Simulation summary

r²SCAN run on Al2Hf3 [P42/mnm, No. 136] finished: average volume per atom = 20 Å3/atom
r2SCAN+rVV10 run on Cu2Pd3CaAs3 [Cmcm, No. 63] finished: crystallographic density D_x = 7.70 g cm⁻³, energy relative to competing phases = 87 meV per atom, atomisation energy per atom = 4.13 eV per atom, DOS(E_F) = 0.46 per eV per atom
r2SCAN+rVV10 run on Hg7O6Cl2 [P-1] finished: average volume per atom = 18 Å3/atom
r2SCAN+U run on SrLaFeO4 [P4/mmm] finished: heat of formation = -2.9 eV per atom
r²SCAN run on Ir2ThSi2 [I4/mmm, No. 139] finished: K = 200 GPa, elastic shear modulus = 123 GPa, modulus of elasticity in tension = 306 GPa
HSE06 run on SnH4 (stannane) [I-43m, No. 217] finished: calculated VBM–CBM gap = 6.8 eV
PBE run on CrNiCsF6 [F-43m, No. 216] finished: heat of formation = -2.3 eV per atom
r²SCAN run on BaBiF5 [P4/nmm] finished: crystallographic density D_x = 6.86 g cm⁻³, energy relative to competing phases = 16 meV per atom, atomisation energy per atom = 4.56 eV per atom
r²SCAN run on Au2Sr5O8 [I4/mmm, No. 139] finished: average volume per atom = 16 Å3/atom; vs observed: Au2Sr5O8 (F222): volume = 14.97 Å³/atom (diffraction)
r²SCAN run on Pr2Tc3O9 [P-3c1] finished: crystallographic density D_x = 6.67 g cm⁻³
PBE run on Cu2MnIn [Fm-3m] finished: maximum atomic magnetic moment μ_max = 3.65 μB, magnetisation μ_0M = 0.73 T, absolute spin polarisation at the Fermi level = 12 %, energy advantage of parallel spin alignment over the best alternative arrangement = 80 meV per magnetic atom; vs observed: saturation magnetisation = 0.77 T (0 K)
r²SCAN run on Al7Fe5Lu [Imm2, No. 44] finished: calculated VBM–CBM gap = 0.0 eV
r²SCAN run on Th4Lu4La3 [I4/mmm, No. 139] finished: K_0 = 41 GPa
r2SCAN fit to orders run on pyrite-type palladium(II) fluoride, transition: Néel finished: Curie–Weiss temperature Θ_CW from exchange parameters fitted to magnetic orderings = -495 K, width of the magnon spectrum from mapping the energies of magnetic orders onto a spin model = 85 meV
r²SCAN run on SnRu2Mg [Fm-3m, No. 225] (remark: the magnetic order is undecided) finished: maximum atomic magnetic moment μ_max = 0.27 μB, magnetisation μ_0M = 0.10 T, absolute spin polarisation at the Fermi level = 36 %, energy advantage of parallel spin alignment over the best alternative arrangement = 3 meV per magnetic atom
the learned potential PET-MAD, at its own relaxed structure and not DFT's run on WTa7BTe [Cmcm, No. 63] finished: MLIP-relaxed volume = 17.45 Å3/atom, MLFF-predicted E_form after MLFF relaxation = -0.241 eV per atom, MLIP energy above competing phases (MLIP-relaxed structures) = 50 meV per atom